Benchmark for C3H12CuN2O9S (P-1)

Volume
- experiment: 9.24 Å³/atom (120 K, diffraction)
- calculated, r2SCAN+rVV10: 8.98 Å³/atom